First-principles data

ordered Na0.5Li0.5NbBr6 (space group Pc), two-dimensional structure, 2 layers / HSE06@PBE / computed Eg^dir 2.775 eV
W3S5Se (space group Cm), two-dimensional structure, 2 layers / LDA / computed Eg^dir 1.642 eV
Al2CTe(11-20) (space group R3m), 5.4 Å film / PBE / computed Eg^dir 0.178 eV
GeTiO4(1 0 0) (space group P-421m), 9.1 Å film / LDA / computed Eg^dir 1.937 eV
CdSe, (110) film, about 13 Å thick, with Te for the outermost Se / HSE06@PBE / computed Eg^dir 1.537 eV
SnSb2Te4 (space group R-3m), two-dimensional structure, 2 layers / HSE06 / computed Eg^dir 0.546 eV
Hf3SeS5 (space group P31m) / HSE06 / computed Eg^dir 2.313 eV [observed: Hf3SeS5 (alloy, P-3m1): band gap 1.73 eV (300 K, optical absorption edge)]
Zn3SSeTe (space group P3m1), (11-20) surface, 8.2 Å film / PBE0@PBE / computed Eg^dir 3.332 eV
WSSe (space group R3m), sheet, 4 layers / r2SCAN (remark: doubtful: the gap is so narrow that the bands may be crossed or inverted) / computed Eg^dir 0.230 eV [observed: WSSe (alloy, P63/mmc): optical gap 1.77 eV (1 layer, micro-photoluminescence peak)]
WO2Br2 (space group Pmma) / HSE06@PBE / computed Eg^dir 1.951 eV
ZnSnO3 (space group C2/m) / PBE / computed Eg^dir 0.794 eV [observed: ZnSnO3 (R-3): optical gap 3.7 eV (at an unstated temperature, by optical absorption)]
ordered Mg0.5Cd0.5S0.5Se0.5(11-20) (space group P3m1), 6.2 Å film / MS2 / computed Eg^dir 2.658 eV
wurtzite AlP(10-10) (space group P63mc), 16.7 Å film / HSE06@PBE / computed Eg^dir 2.694 eV [observed: bulk AlP (F-43m): smallest direct gap 3.62 eV]
Ga3As2Sb(1 0 0) (space group Imm2), 4.1 Å film / PBE0@PBE / computed Eg^dir 2.882 eV
BiSbS3 (space group R3m) / PBE+D3(BJ) / computed Eg^dir 0.364 eV
alpha-As2Te3 / HSE06@PBE / computed Eg^dir 0.903 eV [observed: band gap 1.0 eV (298 K)]